| crystal | space group | system | measured | method | remark | result |
|---|---|---|---|---|---|---|
| TiTe | Fm-3m, No. 225 | - | - | WC | not the ground state | total magnetic moment per atom 0.59 Bohr magnetons per atom |
| Ag2PdO2 | Immm, No. 71 | biaxially strained by +1.2% in the (001) plane | unstrained Ag2PdO2 (Immm): volume 13.56 Å³/atom (diffraction) | MACE-MPA-0 (machine-learned potential) | - | atomic volume 14.5 Å^3/atom |
| SiGe3 | P-4m2 | - | - | PBE | - | calculated minimum direct band gap 0.735 eV |
| W4CoNi | R-3m, No. 166 | - | - | PET-OMat-S (machine-learned potential) | without LO-TO splitting | ω_max(Γ) 227 cm⁻¹ |
| Na4SrCS | P-6m2 | - | - | PBEsol | - | atomic volume 23.2 Å^3/atom |
| fergusonite YNbO4 | - | ε_[100] = -1.6%, uniaxial | unstrained YNbO4 (C2/c): volume 12.36 Å³/atom (diffraction) | MACE-MPA-0+D3(BJ) (machine-learned potential) | - | atomic volume 12.5 Å^3/atom |
| trigonal PtBi2 | P31m, No. 157 | - | - | rSCAN | doubtful: it includes the strain energy of another functional's geometry | total-energy difference E − E_Pa-3 33.09 meV/atom |
| In6Se7 | P21/m, No. 11 | at 6 GPa | In6Se7 (P21/m): a = 9.433, b = 4.068 Å (300 K, powder X-ray diffraction, on the paper's own axes) | PBEsol | - | a-axis length 9.117 Å; lattice parameter b 3.922 Å; c lattice constant 16.80 Å; mass density 7.002 g/cm³; average nearest-neighbor distance 2.682 Å; mean distance between the Se site and its first-shell neighbors 2.800 Å |
| BaZrO3 | I4/mcm | -1.5% uniaxial strain along [001], other dimensions held | - | PBEsol | - | minimum optical phonon frequency ω_min at the Γ point (imaginary modes negative) -58.50 cm⁻¹ |
| ordered Cd0.5Zn0.5Cl2 | - | sheet, biaxial in-plane strain ε = +2.4% | - | PBE | - | minimum optical phonon frequency ω_min at the Γ point (imaginary modes negative) 58.29 cm⁻¹ |
| Mg2Cd2SeTe3 | R3m | - | - | SCAN | - | calculated Eg 1.07 eV |
| TaPtGe | P4/nmm, No. 129 | at 4 GPa | - | r2SCAN | - | calculated Eg 0.00 eV |
| Al3TaO7 | C2221, No. 20 | - | - | PBEsol | doubtful | hole eff. mass (directional harmonic avg.) 1.831 m_e |
| Eu6Zn23Sb | Fm-3m | - | - | PBE+U | - | ΔHf -0.22 eV per atom |
| LaScO3 | P3m1, No. 156 | - | LaScO3 (Pnma): static permittivity 30 (298 K) | PBEsol | - | static relative permittivity 23.7 |
| TaWMo2Se8 | P3m1, No. 156 | ε_biax = +2% in the (0001) plane, all other strains zero | - | PBE+D3(BJ) | - | density of states N(E) averaged over approximately EF ± 0.4 eV 0.196 states/eV per atom; elastic strain energy 10.58 meV/atom; mean in-plane normal stress in the tension-positive convention 4.153 GPa |
| α-Zr | - | ε_[11-20] = +2%, uniaxial | unstrained Zr (P63/mmc): volume 23.28 Å³/atom (diffraction) | PET-OMat-S (machine-learned potential) | - | atomic volume 23.5 Å^3/atom |
| Cu2O | Pn-3m | - | band gap 2.17 eV | LDA | - | calculated minimum direct band gap 0.675 eV |
| SnSi2O6 | C2, No. 5 | - | - | PBEsol | - | ΔHf -2.37 eV per atom |
| RbScSiO4 | P63, No. 173 | - | - | PBE | - | ΔHf -2.90 eV per atom |
| PbZn6S7 | R3m, No. 160 | - | - | PBE | - | mass density 4.464 g/cm³; average nearest-neighbor distance 2.391 Å; a-axis length 3.888 Å; c lattice constant 70.23 Å; mean distance between the zinc site and the 4 closest atoms 2.370 Å |
| In3PAs2 | P3m1, No. 156 | - | In3PAs2 (alloy, F-43m): band gap 0.7 eV (0 K, transmission edge and photoluminescence) | HSEsol | - | calculated minimum direct band gap 0.501 eV |
| Mo2SSe3 | - | sheet, +1% uniaxial strain in its plane, at right angles to a shortest lattice vector | - | PBE | doubtful | ionization energy 5.36 eV |
| Ti2W5 | Fmmm, No. 69 | ε_[100] = +2%, uniaxial | - | PBEsol | - | distance from titanium to the furthest atom in its first coordination sphere 2.747 Å; mean strain normal to the load axis -0.587 % |
| CoSn | Pm-3m | - | - | LDA | - | atomic volume 14.4 Å^3/atom |
| SiSe2 | I-42d, No. 122 | fixed GeSe2 cell | - | RPBE | - | hole eff. mass (directional harmonic avg.) 1.283 m_e |
| ordered Sn0.25Ge0.625Si0.125 | R3m, No. 160 | biaxially strained by -1% in the (0001) plane | - | SCAN | - | density of states N(E) averaged over approximately EF ± 0.2 eV 0.149 states/eV per atom |
| ordered Mg0.5Zn0.5O | R3m, No. 160 | biaxially strained by +1.2% in the (0001) plane | - | PBEsol | - | minimum optical phonon frequency ω_min at the Γ point (imaginary modes negative) 122.0 cm⁻¹; mean electronic dielectric constant ε∞ 3.907 |
| MnAl4O7 | C2/c, No. 15 | - | - | PBE+U | - | largest atomic spin magnetic moment 4.640 μB |
| Co2PtAl4 | Cm, No. 8 | - | - | LDA | doubtful: it includes the strain energy of another functional's geometry | ΔHf -0.55 eV per atom |
| calcite-type GaBO3 | - | ε_[1-100] = -1.5%, uniaxial | - | LDA | - | me* 0.63 m_e |
| SrAl4 | I4/mmm, No. 139 | biaxially strained by +3% in the (110) plane | - | PBEsol | - | atomic volume 22.7 Å^3/atom |